Task: estimate the DFT-PBEsol result for vacancy-ordered double perovskite cesium tellurium chloride (Fm-3m) (+2% biaxial strain in the (001) plane, other dimensions held).
Answer: static dielectric constant 8

Q: What does SevenNet-l3i5 (machine-learned potential) give for HfZrN (Cmmm) (-3.6% biaxial strain in the (100) plane, other dimensions held)?
A: The strain energy Es is 55.08 meV/atom and the ⟨σ∥⟩ (tension positive) is -16.70 GPa.

Task: estimate the DFT-PBEsol result for a 2D sheet of CIPSe (CuInP2Se6) (+2% uniaxial strain along a shortest lattice vector, other dimensions held).
Answer: conduction-band effective mass 0.16 m_0

Q: What does DFT-PBEsol give for TiIr3O8 (Cmmm) (-2% uniaxial strain along [001])?
A: The volume is 11 Å³/atom.

Task: estimate the optB88-vdW result for Sc2InGaO6 (R32) (R32 order with 100% unlike pairs) (remark: doubtful: it includes the strain energy of another functional's geometry).
Answer: heat of formation -2.9 eV/atom

Task: estimate the DFT-r2SCAN result for Na3Y3Se5S (Cm) (at 4 GPa).
Answer: lattice parameter a 6.967 Å, cell length b 12.07 Å, c-axis length 7.015 Å, calculated density 4.551 g/cm3, mean distance to the closest neighbouring atom 2.804 Å and min. Na–1NN distance 2.876 Å

Task: estimate the DFT (LDA) result for MnP-type palladium monosilicide (Pnma).
Answer: heat of formation -0.6 eV/atom
Experiment gives it a formation enthalpy of -57.7 kJ/mol (298 K).

Task: estimate the vdW-DF-C09 result for MnFe2Pd4Pt5 (Pmm2) (on the lattice of MnFe2Pd4Ni5).
Answer: calculated energy gap 0.0 eV

Q: What does MACE-MPA-0+D3(BJ) (machine-learned potential) give for AgLiCl2 (R-3m) (+0.5% uniaxial strain along [0001])?
A: The strain energy Es is 0.058 meV/atom and the uniaxial stress (+ tensile, − compressive) is 0.199 GPa.

Q: What does DFT-r2SCAN give for BaGa2H2 (P-3m1) (+3% uniaxial strain along [0001], other dimensions held)?
A: The calculated energy gap is 0.0 eV.

Task: estimate the DFT-PBEsol result for Cu2NI (C2).
Answer: near-Fermi-level density of states (DOS, window half-width ≈ 0.2 eV) 0.690 states/eV per atom and average band velocity magnitude at EF 3.374 10⁵ m/s

Task: estimate the GFN1-xTB (tight binding) result for Ti2SSe3 (P3m1) (remark: doubtful: it relaxed to a cell whose proportions differ from the given one's by over 8%).
Answer: calculated energy gap 0.0 eV

Task: estimate the DFT-PBE result for WMo3Te8 (Pmm2) (-0.5% uniaxial strain along [100]).
Answer: calculated energy gap 0.9 eV

Task: estimate the WC result for Sc4InAlN6 (Cm).
Answer: conduction-band effective mass 0.39 m_0

Task: estimate the DFT-PBEsol result for Na2SnTeO6 (R-3).
Answer: elastic constant C33 225.0 GPa and elastic constant C44 58.87 GPa

Q: What does DFT (LDA) give for FePtNi2 (Pmmm) (+2.4% biaxial strain in the (001) plane, other dimensions held)?
A: The net magnetic moment μ is 1.1 μB per atom.

Q: What does DFT-PBE give for AuAgAl (R3m)?
A: The calculated energy gap is 0.0 eV.

Task: estimate the DFT-PBE result for rocksalt tantalum carbide (Fm-3m) (-3% biaxial strain in the (001) plane, other dimensions held).
Answer: mean distance to the closest neighbouring atom 2.172 Å, min. C–1NN distance 2.172 Å and distance from carbon to the furthest atom in its first coordination sphere 2.239 Å

Task: estimate the AM05 result for Ba2AgSb (Fm-3m).
Answer: frequency of the lowest Γ-point optical mode (negative values denote imaginary frequencies) 55.59 cm^-1

Task: estimate the DFT-PBEsol result for CdPb5S6 (Cmm2) (remark: doubtful: the gap is so narrow that the bands may be inverted).
Answer: conduction-band effective mass 0.24 m_0

Q: What does PET-OMat-S (machine-learned potential) give for ScYGa2N4 (Pm)?
A: The Voigt–Reuss–Hill shear modulus is 38.52 GPa, the Young's modulus E in the Hill approximation is 105.4 GPa, the Poisson's ratio from the Hill-averaged bulk and shear moduli is 0.369, the longitudinal sound velocity vl (polycrystalline) is 6.146 km s⁻¹, the transverse acoustic velocity vT in polycrystalline form is 2.803 km s⁻¹ and the Debye temperature (elastic) is 390.8 K.

Q: What does optB88-vdW give for Cs5Cl3Br2 (Immm)?
A: The volume is 44 Å³/atom.

Task: estimate the revPBE+D3(BJ) result for α′-Ag3In (Pm-3m) (+1.5% biaxial strain in the (110) plane).
Answer: volume 18 Å³/atom
In experiments on unstrained Ag3In (Pm-3m), the volume is 17.79 Å³/atom (diffraction).

Q: What does DFT-PBEsol give for CaCo2SnO6 (R32) (at 6 GPa) (remark: doubtful: the gap is so narrow that the bands may be crossed or inverted)?
A: The calculated energy gap is 0.1 eV.